Computed values

With TM, we obtain for Pd5BiSe in P4/mmm a DOS near E_F (about ±0.4 eV) of 0.634 states/eV per atom.
Calculations on the (100) face of CaCo2B2N in I4/mmm, no. 139 (3.4 Å thick) with LDA yield a magnetic moment per atom of 0.3 Bohr magnetons per atom.
With PET-MAD-S 1.6 (machine-learned potential), we obtain for Hf6VAs2 in P-62m (remark: without LO-TO splitting) an ω_max(Γ) of 303 1/cm.
Calculations on the (100) face of ordered Mg0.4Cd0.6S0.2Te0.8 in Imm2, no. 44 (4.5 Å thick) with HSE06 yield a surface formation energy of 0.2 J/m².
Calculations on CaHgAs in C2/m, no. 12 with HSE06 yield a V/N of 26 Å³/atom.
Calculations on a platinum substitutional on nickel in MnNiN2 in I-42d, no. 122 (site fraction 1/8) with r2SCAN yield a unit-cell edge length a of 4.305 angstrom, a cell length c of 8.467 angstrom, a doped-site bond distance d_avg, averaged over the 4 nearest neighbours of 2.056 angstrom and a volume change per atom of 1.825 %.
Calculations on V3Mo5N8 in P-3m1, no. 164 with r2SCAN yield a unit-cell edge length a of 5.627 angstrom and a cell length c of 5.519 angstrom.
With r2SCAN, we obtain for the (010) face of ordered Si1.5Ge0.5C in Cm, no. 8 (7.8 Å thick) an E_vac − E_F of 4.6 eV.
Calculations on a manganese substitutional on molybdenum in TaMoN in P4/nmm, no. 129 (site fraction 1/8) with PBEsol yield a unit-cell edge length a of 3.052 angstrom, a cell length c of 7.699 angstrom, an average distance from the dopant site to its nearest neighbor of 2.004 angstrom and a volume change per atom of -1.505 %.
With mBEEF, we obtain for a tantalum substitutional on zirconium (next to 6 Se) in Zr2TiS2Se4 in P3m1, no. 156 (site fraction 1/8) (remark: doubtful: it includes the strain energy of another functional's geometry) a substitution energy E_sub of 2.3 eV.
Calculations on a beryllium substitutional on aluminum in zinc aluminate spinel (site fraction 1/8) with r2SCAN yield a unit-cell edge length a of 8.041 angstrom, a doped-site bond distance d_avg, averaged over the 6 nearest neighbours of 1.892 angstrom and a volume change per atom of -1.474 %.
With rSCAN, we obtain for Sr3InO in Pm-3m, no. 221 a DOS near E_F (about ±0.4 eV) of 0.641 states/eV per atom.
Calculations on an atomically thin sheet of InNbO3 in R-3, no. 148 (1 ML) with r2SCAN yield a VBM depth below vacuum of 5.9 eV.
With r2SCAN+rVV10, we obtain for a nickel substitutional on germanium in cristobalite-type germanium dioxide in P41212, no. 92 (site fraction 1/8) a total magnetic moment per cell of 4 μ_B and a maximum local spin moment of 2.092 μ_B.
With r2SCAN+SOC, we obtain for a hafnium substitutional on strontium in Sr2Pt3NiAl4 in C222, no. 21 (site fraction 1/6) (remark: doubtful: it includes the strain energy of another functional's geometry) a substitution energy E_sub of 1.0 eV.
With PBEsol, we obtain for ordered Ta0.5Nb0.5CrMo4 in C2/m, no. 12 a V/N of 15 Å³/atom.
Calculations on Cs5AuP2 in R-3m, no. 166 with r2SCAN yield a C33 of 44.37 GPa, a C44 of 3.59 GPa, a Voigt-Reuss-Hill Poisson ratio ν_VRH of 0.342, an isotropic aggregate V_P of 2.344 km s⁻¹, a polycrystalline shear wave velocity of 1.149 km s⁻¹ and a θ_D from elastic constants of 114.0 K.
Calculations on D03 Cu3Al with WC yield a DOS near E_F (about ±0.4 eV) of 0.269 states/eV per atom.
With r2SCAN, we obtain for TaPd2 in Immm (remark: doubtful: the k-mesh, or the interpolation on it, may be too coarse) a unit-cell edge length a of 2.874 angstrom and a b-axis lattice constant of 3.843 angstrom. As measured, it has a = 2.896, b = 3.79, c = 8.397 Å (diffraction, on the paper's own axes).
Calculations on a neutral strontium-site vacancy in SrAl3Si in I4mm, no. 107 (periodic cell with 45 atoms) with r2SCAN+SOC yield a DOS near E_F (about ±0.4 eV) of 0.314 states/eV per atom.
With AM05, we obtain for an oxygen substitutional on carbon (next to 3 Hf and 3 Zr) in Hf2Zr2C3 in P-1, no. 2 (site fraction 1/12) a DOS near E_F (about ±0.4 eV) of 0.353 states/eV per atom.
With rMS-RPBEl, we obtain for the (001) surface of Ta6Cr5Mn in Immm (19.4 Å film) an E_vac − E_F of 4.6 eV.
Calculations on a phosphorus substitutional on selenium in Sb2Se2Te in R-3m, no. 166 (site fraction 1/14) with PBEsol+D3(BJ) (remark: doubtful: it includes the strain energy of another functional's geometry) yield a substitution energy E_sub of 1.0 eV.
Calculations on a neutral scandium-site vacancy in MgSc2Au in P4/mmm, no. 123 (periodic cell with 32 atoms) with TM yield a DOS near E_F (about ±0.4 eV) of 0.735 states/eV per atom.